BiCl [C2/m] was studied in rev-vdW-DF2, where its calculated minimum vertical band gap equals 0.457 eV.
Na₂AgCuO₄ [Amm2] (+1.5% biaxial strain in the (100) plane, other dimensions held) was studied in DFT (PBE), where its calculated minimum vertical band gap equals 0.723 eV.
Within WC, LaYO3 [P3m1] (on the lattice of LaScO3) is found to have a calculated minimum vertical band gap of 4.384 eV.
Within DFT-LDA, ordered MoS₀.₅SeTe₀.₅ [P3m1] (+0.5% biaxial strain in the (0001) plane) is found to have a calculated minimum vertical band gap of 1.356 eV.
Within HSE06@PBE, Ga₂AlAs₃ [P3m1] (-1.2% biaxial strain in the (0001) plane) is found to have a calculated minimum vertical band gap of 1.554 eV.
lithium orthoantimonate [I4/mmm] was studied in DFT (PBEsol), where its calculated minimum vertical band gap equals 2.316 eV.
Within HSE06@PBE, BeCl2 [P-3m1] (+0.8% uniaxial strain along [1-100]) is found to have a calculated minimum vertical band gap of 7.669 eV.
GaAl₂P₃ [I4̄m2] was studied in GW (G0W0 from PBE), where its calculated minimum vertical band gap equals 2.603 eV.
ordered Ge₀.₆₂₅Si₀.₃₇₅ [R3m] (+2.25% uniaxial strain along [0001], other dimensions held) was studied in B3PW91, where its calculated minimum vertical band gap equals 1.781 eV.
Mg₅Zn₂O₇ [C2/m] was studied in HSE03, where its calculated minimum vertical band gap equals 5.057 eV.
Within HSE06@PBE, Pb2CaI6 [P3m1] (+1.5% biaxial strain in the (0001) plane) is found to have a calculated minimum vertical band gap of 2.938 eV.
Zn₂HfSiO₆ [R3] was studied in DFT (PBEsol), where its calculated minimum vertical band gap equals 3.432 eV.
β-Ge3N4 [P63/m] was studied in LAK, where its calculated minimum vertical band gap equals 2.775 eV.
Within HSE06@PBE, Pb₂AlNbO₆ [P4/mmm] (+2% uniaxial strain along [110]) is found to have a calculated minimum vertical band gap of 2.413 eV.
Within r2SCAN meta-GGA, Ca₂SbH [P6̄m2] (at 6 GPa) is found to have a calculated minimum vertical band gap of 2.012 eV.
Be₂InN₂Cl [P6̄m2] was studied in GW (G0W0 from LDA), where its calculated minimum vertical band gap equals 2.510 eV.
Within SCAN, ordered MoS₁.₂₅Se₀.₂₅Te₀.₅ [P3m1] (-4.5% biaxial strain in the (0001) plane) (remark: doubtful: the gap is so narrow that the bands may be crossed or inverted) is found to have a calculated minimum vertical band gap of 0.637 eV.
Within r2SCAN meta-GGA, Br₂Cl₃F₃ [Cm] is found to have a calculated minimum vertical band gap of 1.989 eV.
Within DFT (PBE), Zn₃InGaO₆ [R3m] (at 15 GPa) is found to have a calculated minimum vertical band gap of 1.252 eV.
ordered Al₀.₂₅Ga₀.₇₅N [P3m1] was studied in DFT (PBE), where its calculated minimum vertical band gap equals 2.034 eV. In experiments on Al0.25Ga0.75N (alloy, P63mc), the band gap is 3.95 eV (film, 106 nm, 300 K, spectroscopic ellipsometry).
ordered Mg₃Sb₁.₅As₀.₅ [R3̄m] was studied in HSE06@PBE, where its calculated minimum vertical band gap equals 0.814 eV.
alpha-cesium tin bromide (+1.6% biaxial strain in the (001) plane) was studied in HSE06 hybrid DFT, where its calculated minimum vertical band gap equals 1.179 eV.
HYO₂ [Pmn2₁] was studied in HSE06@PBE, where its calculated minimum vertical band gap equals 6.650 eV.
ordered Mg₀.₅Zn₀.₅SiN₂ [P2₁] (+1.5% biaxial strain in the (001) plane) was studied in DFT (PBEsol), where its calculated minimum vertical band gap equals 3.762 eV.
Within HSE06 hybrid DFT, ordered CdS₀.₂₅Se₀.₂₅Te₀.₅ [P3m1] (-2% uniaxial strain along [0001]) is found to have a calculated minimum vertical band gap of 0.834 eV.
Within PBEsol+D3(BJ), CaZn2P2 [P-3m1] (+2% biaxial strain in the (0001) plane) is found to have a calculated minimum vertical band gap of 0.727 eV.
Within HSE06@PBE, ordered InGa₀.₅Al₀.₅O₃ [P6̄m2] (-2.25% biaxial strain in the (0001) plane) is found to have a calculated minimum vertical band gap of 4.021 eV.
orthorhombic silicon disulfide (+2.4% biaxial strain in the (001) plane) was studied in GW (G0W0 from PBE), where its calculated minimum vertical band gap equals 5.009 eV.
Within PBE0, sodium sulfide [P6₃/mmc] is found to have a calculated minimum vertical band gap of 3.363 eV.
Within HSE06 hybrid DFT, cubic perovskite lead titanate is found to have a calculated minimum vertical band gap of 2.797 eV.
Within PW91, Zr₃GeO₈ [I4̄2m] (-1.6% biaxial strain in the (001) plane) is found to have a calculated minimum vertical band gap of 4.352 eV.
TiSi₂O₆ [C222] (at 12 GPa) was studied in DFT-LDA, where its calculated minimum vertical band gap equals 4.320 eV.